Formula & Symmetry & System & Theory & Remark & Result & experiment \\
\hline
HfSnSi2O8 & I-4m2 & - & PBEsol & - & directionally averaged hole effective mass (harmonic mean) 2.275 mₑ & - \\
3C-SiC & F-43m & - & rev-vdW-DF2 & - & mean atomic volume 10 Å³ per atom & volume 10.35 Å³/atom (diffraction) \\
Pb5Se3Te2 & C2/m & -1.6% biaxial strain in the (0001) plane & GFN1-xTB (tight binding) & - & ΔE vs. the undeformed cell 3.790 meV/atom; avg. in-plane stress (+ = tension) -1.373 GPa & - \\
MgZnHfSiO6 & R3 & - & MACE-MPA-0 (machine-learned potential) & without LO-TO splitting & ω_max(Γ) 679 cm^-1 & - \\
Cs2NaBr3 & P-3m1 & lattice parameters set to Cs2NaCl3 values & PBEsol & - & mean nearest-neighbor separation 3.176 Å; average Br-site bond length (first coordination sphere) 3.176 Å & - \\
MnGa4 & Im-3m & - & LDA & - & mean atomic volume 16 Å³ per atom & - \\
Si2CO6 & C222 & - & vdW-DF2 & doubtful & directionally averaged hole effective mass (harmonic mean) 2.401 mₑ & - \\
Li2CuBr3 & P-3m1 & - & GW (G0W0 from PBE) & - & calculated VBM–CBM gap 3.5 eV & - \\
SrSc2PbO6 & P4/mmm & P = 3 GPa & SCAN & - & density of states N(E) averaged over approximately EF ± 0.2 eV 0.950 states/eV per atom & - \\
InAl3PAs3 & Pm & uniaxial strain ∥ [001]: -0.8% & LDA & - & electron band mass 0.27 mₑ & - \\
WMnZnAl9 & P-6m2 & - & PBE & - & net spin moment 0.1 μB per atom & - \\
HfCl4 & P2/c & - & MACE-MPA-0+D3(BJ) (machine-learned potential) & - & mean atomic volume 28 Å³ per atom & volume 27.35 Å³/atom (diffraction) \\